{"compound": "SnSiSSe3", "system": "sheet", "method": "HSE", "calculated smallest direct gap [eV]": 1.404}
{"compound": "CoFe", "space_group": "Pmm2", "method": "rSCAN", "formation energy [eV per atom]": -0.1}
{"compound": "anti-Ruddlesden-Popper Ca4Sb2O", "space_group": "I4/mmm", "system": "-2% biaxial strain in the (001) plane", "method": "PET-OMat-S (machine-learned potential)", "volume [Å³ per atom]": 25, "expt.": "unstrained Ca4Sb2O (I4/mmm): volume 25.53 Å³/atom (diffraction)"}
{"compound": "AgO6SbTi2", "space_group": "R3", "system": "-1.5% (0001) biaxial strain", "method": "GGA-PBE", "hole mass (harmonic mean over directions) [m_e]": 1.501, "energy relative to the unstrained cell [meV/atom]": 4.375, "mean in-plane stress, positive in tension [GPa]": -3.252}
{"compound": "HfSi4Ti", "space_group": "Amm2", "system": "[100] axis strained uniaxially by +2.4%", "method": "DFT-LDA", "density of states within about 0.2 eV of the Fermi level [states/eV per atom]": 0.244}
{"compound": "bcc iron", "space_group": "Im-3m", "method": "GGA-PBE", "lattice constant a [Å]": 2.832, "density [g/cm³]": 8.165, "mean distance to the nearest neighbour [Å]": 2.453, "expt.": "a = 2.87 Å (α), density 7.85 g/cm³ (α (bcc))"}
{"compound": "CoMnNi5Os", "space_group": "Pmm2", "method": "GGA-PBEsol", "density [g/cm³]": 11.22, "mean distance to the nearest neighbour [Å]": 2.473, "lattice constant a [Å]": 3.521, "lattice constant b [Å]": 3.569, "lattice constant c [Å]": 7.040, "mean distance from the Os site to its 12 nearest neighbours [Å]": 2.496}
{"compound": "potassium chloride (KCl)", "method": "SevenNet-0 (machine-learned potential)", "shear modulus (Hill average) [GPa]": 6.65, "Young's modulus (Hill average) [GPa]": 17.10, "elastic constant C11 [GPa]": 32.38, "elastic constant C12 [GPa]": 3.68, "elastic constant C44 [GPa]": 3.75, "Poisson's ratio (Hill average)": 0.285, "expt.": "shear modulus 9.47 GPa (rock salt, single crystal, 297 K, Hill average of single-crystal elastic constants, resonance), Young's modulus 24.25 GPa (NaCl structure, polycrystal, 298 K, Voigt-Reuss-Hill average of single-crystal constants, from single-crystal elastic constants), C11 40.9 GPa (single crystal, 298 K, adiabatic), C12 7.05 GPa (sylvite, single crystal, 298 K), C44 6.27 GPa (single crystal, 298 K, adiabatic), Poisson's ratio 0.29 (rocksalt)"}